First-principles data

DFT (PBEsol) predicts that TiSi₃C₄ (P3m1, No. 156) has a V/N of 11 A^3/atom.
rev-vdW-DF2 predicts that ZnFeSe2 (P-4m2) (-1% uniaxial strain along [001]) has a unit cell dimension a of 3.975 Å, a lattice parameter c of 5.322 Å, a density of 5.513 g/cm³, a mean nearest-neighbour distance of 2.481 Å, a min. Se–1NN distance of 2.481 Å and a longest Se–neighbour distance in the first coordination sphere of 2.481 Å.
PET-OMat-S (machine-learned potential) gives Cd3SSeTe (P3m1) (-1.5% biaxial strain in the (0001) plane) a frequency of the lowest Γ-point optical mode (negative values denote imaginary frequencies) of 27.70 1/cm.
DFT (PBE) predicts that fluorite-type LaH₂ (Fm-3m, No. 225) (uniaxial strain ∥ [001]: -0.75%) (remark: without LO-TO splitting) has a top zone-centre optical mode of 944 1/cm.
DFT (PBEsol) predicts that TaSiC₂ (R3m, No. 160) has a mean density of states in a window of roughly ±0.2 eV centred on EF of 0.390 states/eV per atom and a ⟨vF⟩ of 3.679 10⁵ m/s.
DFT (PBE) predicts that ordered Hf₀.₅Ti₀.₅Se₂ (I4₁/amd, No. 141) has a direction-averaged hole mass mh (harmonic mean) of 0.864 m_e.
rev-vdW-DF2 gives TiTaAlC (P-3m1) a mean density of states in a window of roughly ±0.2 eV centred on EF of 0.268 states/eV per atom.
rev-vdW-DF2 predicts that W₂Re₂SSe₇ (P3m1, No. 156) has a formation energy per atom of -0.4 eV/atom.
DFT (PBE) predicts that La₂S₂Te (P-3m1, No. 164) (with the lattice vectors of Nd₂S₂Te) has an effective mass of electrons of 0.62 m_e.
BLYP gives Ni₂Cu₃Al₃ (P4mm, No. 99) (under 15 GPa) a mean density of states in a window of roughly ±0.2 eV centred on EF of 0.361 states/eV per atom.
DFT (PBEsol) predicts that rock-salt AlN (-2% (111) biaxial strain) has a unit cell dimension a of 3.996 Å, a density of 4.269 g/cm³, a mean nearest-neighbour distance of 1.998 Å, a min. Al–1NN distance of 1.998 Å, a longest Al–neighbour distance in the first coordination sphere of 1.998 Å and an out-of-plane strain normal to (111) of 0.335 %. In experiments on unstrained AlN (2H, P63mc), the density is 3.26 g/cm³. In experiments on unstrained AlN (Fm-3m), a = 4.045 Å (powder).
HSE06@PBE predicts that LiOH (P4/nmm, No. 129) (-1% (001) biaxial strain) has a theoretical direct band gap of 6.284 eV.
MACE-MPA-0 (machine-learned potential) predicts that WCo2Al (P4/mmm) has a bulk modulus K of 260 GPa.
DFT (PBE) gives CsPt₂Se₃ (R-3m, No. 166) (+1% biaxial strain in (0001), no Poisson relaxation) a mean nearest-neighbour distance of 2.683 Å, a min. Pt–1NN distance of 2.481 Å and a longest Pt–neighbour distance in the first coordination sphere of 2.562 Å.
DFT-LDA gives CaZrO₃ (P3m1, No. 156) (+2% biaxial strain in (0001), no Poisson relaxation) a mean nearest-neighbour distance of 2.142 Å, a min. O–1NN distance of 1.976 Å and a longest O–neighbour distance in the first coordination sphere of 2.598 Å.
LAK gives In₅Bi₃ (R3m, No. 160) (with the lattice vectors of Bi₃Sb₅) a mean density of states in a window of roughly ±0.2 eV centred on EF of 0.476 states/eV per atom.
DFT (PBE) predicts that MgHfOs₂C₄ (P4mm, No. 99) has a theoretical band gap Eg of 0.0 eV.
GFN1-xTB (tight binding) gives 4H-GeC (P6₃mc, No. 186) (-2% (0001) biaxial strain) a V/N of 12 A^3/atom.
DFT (PBE) predicts that a sheet of Bi4Sb2S9 has an effective mass of electrons of 0.16 m_e.
DFT (PBE) predicts that ordered AlP₀.₂₅As₀.₇₅ (Pmm2, No. 25) has a G_VRH of 41.43 GPa, a polycrystalline Young's modulus (Hill) of 104.1 GPa, a VRH Poisson's ratio of 0.256, an estimated Vickers hardness (empirical correlation) of 6.257 GPa and a longitudinal sound speed in the polycrystalline material of 6.188 km s⁻¹.
DFT-LDA predicts that CoNiIn₂ (P4/mmm, No. 123) (-2.4% (001) biaxial strain) has a V/N of 14 A^3/atom.
MACE-MPA-0+D3(BJ) (machine-learned potential) predicts that AgCuSe (Cmcm, No. 63) (under +3.6% shear between [001] and [100]) has a frequency of the lowest Γ-point optical mode (negative values denote imaginary frequencies) of 36.87 1/cm.
PBEsol0 predicts that Cd2AsCl (P3m1) has a theoretical direct band gap of 0.680 eV.
DFT (PBEsol) predicts that TiGeSiO₆ (P2, No. 3) (-3% strain along [010], no Poisson relaxation) has an E_strain of 6.944 meV atom⁻¹ and a uniaxial stress (tension positive) of -4.130 GPa.